DFT results

Hf4NbC4 (space group I4/m)
functional: r2SCAN meta-GGA
energy of formation: -0.99 eV/atom

Sc4SeSTe4 (space group Pm)
functional: HSE06+D3
theoretical band gap: 1.28 eV

intermetallic Co3AuAl4 (space group P3m1)
functional: GGA-PBEsol
theoretical band gap: 0.00 eV

BaCaTi2O6 (barium calcium titanium oxide) (space group Pmm2), (100) in-plane biaxial strain of +2.4%
functional: PBE0+SOC
theoretical band gap: 4.80 eV

NpPt2Ge2 (neptunium platinum germanide) (space group I4/mmm)
functional: HISS
remark: not the ground state; doubtful: it relaxed to a cell whose proportions differ from the given one's by over 8%
net moment: 0.87 μB/atom

intermetallic Pt3Co4Ni (space group Pm)
functional: SOGGA
density of states within about 0.2 eV of the Fermi level: 1.068 states/eV per atom
spin polarisation near the Fermi level: -65.20 %
largest spin moment on one atom: 1.854 μB

C10H10F6ClN2P (space group C2/m), [100], [010] shear strain component = +3%
functional: HSE06+D3
remark: doubtful: the differences between the cells may be largely numerical noise or rounding
theoretical smallest direct gap: 5.455 eV

SnSi5N8 (space group Pm), +4.5% shear strain between [010] and [001]
functional: GFN1-xTB (tight binding)
hole mass (harmonic mean over directions): 2.194 m_e
energy relative to the unstrained cell: 4.364 meV/atom
shear stress: 2.685 GPa

SnTiBr6 (space group C2/m)
functional: DFT-LDA
energy of formation: -1.31 eV/atom

MgSc3C (space group Cmmm)
functional: r2SCAN meta-GGA
remark: doubtful: the average over energy may be far from the value at the Fermi level itself, and can even change the other way
density of states within about 0.2 eV of the Fermi level: 1.053 states/eV per atom

intermetallic BaCuZn3 (space group Pm-3m)
functional: LDA+SOC
density of states within about 0.2 eV of the Fermi level: 0.612 states/eV per atom

CsVAs2O7 (space group C2), (010) in-plane biaxial strain of +1.5%
functional: r2SCAN meta-GGA
net moment: 0.18 μB/atom

intermetallic YPt2Sn (space group P63/mmc), uniaxial strain ∥ [1-100]: +3%
functional: WC
density of states within about 0.2 eV of the Fermi level: 0.459 states/eV per atom

C12H6N2O2S2 (space group P21/c), at 2 GPa
functional: rVV10
remark: doubtful: the cell isn't fully relaxed
mean electron mass: 2.45 m_e

intermetallic Au2Pb3 (space group P63/mmc)
functional: AM05
volume: 26.4 Å³/atom

BaSrCo4O8 (barium strontium cobalt oxide) (space group P-31m)
functional: HSE06 hybrid DFT
remark: not the ground state; doubtful: the run may have ended in a false, metastable or unconverged electronic or spin state
largest spin moment on one atom: 2.081 μB

Ba2SiO4 (space group P21/m), -3.6% (100) biaxial strain, out-of-plane dimension fixed
functional: r2SCAN50
theoretical band gap: 9.62 eV

TaMoO5 (space group P4/nmm)
functional: PBEsol+DMFT
largest lasting moment of a d shell in the paramagnet: 0.509 μB
largest instantaneous moment of a d shell: 1.612 μB
mass enhancement of the quasiparticles: 1.483

LiS (lithium sulfide) (space group I4/mmm)
functional: TASK
hole mass (harmonic mean over directions): 0.871 m_e

intermetallic VPd7 (space group Fm-3m)
functional: GGA-PBEsol
lowest optical phonon at the zone centre (negative if imaginary): 46.21 cm⁻¹

ordered Zr0.5Ti0.5O2 (space group P-421m)
functional: evGW0@r2SCAN
theoretical smallest direct gap: 4.436 eV
expt.: Zr0.5Ti0.5O2 (alloy, Pbcn): band gap = 3.65 eV (diffuse reflectance at room temperature)

Ne (space group Fm-3m)
functional: HSE06+D3
theoretical smallest direct gap: 14.71 eV
Poisson's ratio (Hill average): 0.297
expt.: Ne (Fm-3m): band gap = 21.58 eV (at an unstated temperature, by optical transmission, on a film)

C8H32B6CrO2 (space group P21/c)
functional: DD-PBE0
remark: not the ground state; doubtful: the run may have ended in a false, metastable or unconverged electronic or spin state
net moment: 0.04 μB/atom

Zr2Nb4TaMoGe4 (space group I4mm)
functional: HSE06 hybrid DFT
density of states within about 0.4 eV of the Fermi level: 0.435 states/eV per atom